DFT results

formula & symmetry & system & theory & remark & result & observed \\
\hline
double perovskite AlO$_{6}$SbSr$_{2}$ & - & at 15 GPa & PET-OMAD-S (machine-learned potential) & - & average volume per atom 10.9 Å^3/atom & - \\
Mo$_{7}$W & No. 229 & -3% uniaxial deformation along [001], cell otherwise fixed & MACE-MPA-0 (machine-learned potential) & - & strain energy 24.73 meV atom⁻¹; uniaxial tensile stress (negative in compression) -17.18 GPa & - \\
Br$_{6}$Cs$_{2}$PbZn & No. 25 & - & LDA & - & lattice parameter a 5.668 angstrom; b-axis lattice constant 10.06 angstrom; cell parameter along the c axis 5.898 angstrom; ρ$_{calc}$ 5.024 g/cm^3; mean distance to the closest neighbouring atom 2.813 angstrom & - \\
Fe$_{5}$Y & No. 191 & -1% equibiaxial strain in (0001) & SevenNet-0 (machine-learned potential) & - & average volume per atom 14.2 Å^3/atom & unstrained Fe5Y (P6/mmm): volume 13.90 Å³/atom (diffraction) \\
2H-SZn & - & - & PBE+D3(BJ) & - & average volume per atom 19.4 Å^3/atom & volume 19.81 Å³/atom (diffraction) \\
AlGa$_{5}$N$_{6}$ & No. 156 & uniaxial strain ∥ [11-20]: +0.5% & PBEsol & - & average Poisson strain -0.126 % & - \\
Ge$_{3}$Se$_{5}$Sn$_{2}$ & No. 12 & +2% equibiaxial strain in (001) & PET-OMAD-S (machine-learned potential) & - & strain energy 5.786 meV atom⁻¹; mean biaxial stress (tension positive) 1.948 GPa & - \\
BaBiNaO$_{6}$Zr & No. 129 & - & r2SCAN & doubtful & CBM effective mass 0.38 m_0 & - \\